{"formula": "B3 aluminium antimonide", "case": "under biaxial strain of -1.2% in the (111) plane", "xc": "GGA-PBEsol", "remark": "doubtful", "average electron effective mass [m0]": 0.36, "observed": "unstrained AlSb (zincblende, F-43m): electron mass = 0.39 m_e"}
{"formula": "ZrTiN₂", "sg": "#187", "xc": "LDA", "volume per atom [A^3/atom]": 10}
{"formula": "cubic potassium bromoplatinate", "case": "shear strain of +2.4% between the [110] and [001] directions", "xc": "TASK", "reciprocal of the direction-averaged inverse hole effective mass [m0]": 1.220}
{"formula": "CrFeAs₂", "sg": "#164", "xc": "optB88-vdW", "remark": "doubtful: it includes the strain energy of another functional's geometry", "heat of formation [eV atom⁻¹]": -0.1}
{"formula": "2H delafossite copper(I) gallium oxide", "case": "under biaxial strain of -1.5% in the (0001) plane", "xc": "GGA-PBE", "minimum optical phonon frequency ω_min at the Γ point (imaginary modes negative) [cm^-1]": 52.68}
{"formula": "1T-TaS2", "sg": "P-3m1", "xc": "PBE+D3(BJ)", "single-crystal elastic constant C13 [GPa]": 12.50, "single-crystal elastic constant C33 [GPa]": 62.89, "single-crystal elastic constant C44 [GPa]": 21.59, "VRH Poisson's ratio": 0.193}
{"formula": "CsRbZrF₆", "sg": "#164", "case": "P3̄m1 configuration, 100% heteroatomic pairs", "xc": "GGA-PBE", "average electron effective mass [m0]": 3.35}
{"formula": "SnSiGe2", "sg": "P3m1", "case": "+0.8% biaxial strain in the (0001) plane", "xc": "GGA-PBE", "volume per atom [A^3/atom]": 26}
{"formula": "TmVB₂", "sg": "#194", "xc": "GGA-PBE", "heat of formation [eV atom⁻¹]": -0.3}
{"formula": "InGaSe2", "sg": "R3m", "xc": "LDA", "remark": "doubtful: the gap is so narrow that the bands may be inverted", "average electron effective mass [m0]": 0.06}
{"formula": "rutile tin(IV) oxide", "sg": "#136", "xc": "PET-OMat-S (machine-learned potential)", "minimum optical phonon frequency ω_min at the Γ point (imaginary modes negative) [cm^-1]": -60.23}
{"formula": "Fe₆PtGe", "sg": "#123", "xc": "r²SCAN", "magnetic moment per atom [μB per atom]": 2.1}
{"formula": "ZrGeSiO₆", "sg": "#3", "case": "pressure: 10 GPa", "xc": "HSE06@PBE", "calculated energy band gap [eV]": 6.5}
{"formula": "Sr₂BiTaO₆", "sg": "#123", "xc": "LDA", "remark": "without LO-TO splitting", "ω_max(Γ) [cm^-1]": 809}
{"formula": "NaCdSb", "sg": "Pnma", "case": "-2.4% biaxial strain in the (100) plane", "xc": "GGA-PBEsol", "volume per atom [A^3/atom]": 26}
{"formula": "bcc elemental iron", "sg": "#229", "case": "initial space group Fmmm, No. 69", "xc": "GGA-PBE", "density [g/cm3]": 8.170, "⟨d_NN⟩ [Å]": 2.452, "unit-cell edge length a [Å]": 2.831, "shortest distance between iron and a neighbouring atom [Å]": 2.452, "observed": "density = 7.87 g/cm³ (α), a = 2.87 Å (approximate)"}
{"formula": "hexagonal close-packed osmium", "xc": "r²SCAN", "volume per atom [A^3/atom]": 14, "observed": "volume = 13.98 Å³/atom (diffraction)"}
{"formula": "MgAl₃B₈", "sg": "#12", "xc": "PET-OMat-S (machine-learned potential)", "Hill-averaged shear modulus G_H [GPa]": 118.5, "Young's modulus E in the Hill approximation [GPa]": 292.2, "highest Γ-point phonon frequency of the simulation cell [cm^-1]": 921.6, "total energy with respect to the Pmmm-ordered phase [meV/atom]": 3.029}
{"formula": "niobium monophosphide", "sg": "#109", "xc": "GGA-PBE", "minimum optical phonon frequency ω_min at the Γ point (imaginary modes negative) [cm^-1]": 179.2}
{"formula": "AgScO₂", "sg": "#123", "xc": "r2SCAN+D3(BJ)", "calculated energy band gap [eV]": 0.0, "observed": "AgScO2 (R-3m): optical gap = 3.8 eV (powder, diffuse reflectance)"}
{"formula": "Cu2CdSnO4", "sg": "P-3m1", "case": "-0.75% biaxial strain in the (0001) plane", "xc": "PET-OMat-S (machine-learned potential)", "volume per atom [A^3/atom]": 15}
{"formula": "Mg₄SeTe₃", "sg": "#156", "xc": "SevenNet-l3i5 (machine-learned potential)", "remark": "without LO-TO splitting", "ω_max(Γ) [cm^-1]": 275}
{"formula": "Ba₂PTaO₆", "sg": "#123", "xc": "revPBE", "remark": "doubtful: it includes the strain energy of another functional's geometry", "heat of formation [eV atom⁻¹]": -2.2}
{"formula": "Ag₂As₂S₃Te₃", "sg": "#8", "case": "under biaxial strain of -0.5% in the (001) plane", "xc": "GGA-PBE", "volume per atom [A^3/atom]": 30}
{"formula": "Hf₉V₄As", "sg": "#194", "xc": "GGA-PBE", "unit-cell edge length a [Å]": 8.554, "lattice parameter c [Å]": 8.625}
{"formula": "W₂Mo₂SeTe₇", "sg": "#156", "xc": "rev-vdW-DF2", "heat of formation [eV atom⁻¹]": -0.2}
{"formula": "CdZn₂S₃", "sg": "#156", "case": "-1.2% uniaxial strain parallel to [11̄00]", "xc": "RPBE", "average electron effective mass [m0]": 0.17}
{"formula": "NaLaZr2O6", "sg": "P4/mmm", "xc": "SevenNet-l3i5 (machine-learned potential)", "bulk modulus [GPa]": 157}
{"formula": "Ga₃AlN₄", "sg": "#156", "case": "under biaxial strain of +1% in the (101̄0) plane", "xc": "PET-OMat-S (machine-learned potential)", "E(ε) − E(0) [meV/atom]": 2.705, "half-trace of the in-plane stress tensor (compression negative) [GPa]": 3.723}
{"formula": "W4SSe6Te", "sg": "Cm", "case": "-1.5% biaxial strain in the (100) plane", "xc": "optB88-vdW", "remark": "doubtful", "average electron effective mass [m0]": 0.48}
{"formula": "Sn3Ge", "sg": "C2/m", "case": "-1.5% uniaxial strain along [100]", "xc": "GFN1-xTB (tight binding)", "remark": "doubtful: it relaxed to a cell whose proportions differ from the given one's by over 8%", "uniaxial stress (tension positive) [GPa]": -2.781}
{"formula": "MgPbSSe", "sg": "#156", "xc": "PET-OMAD-S (machine-learned potential)", "volume per atom [A^3/atom]": 30}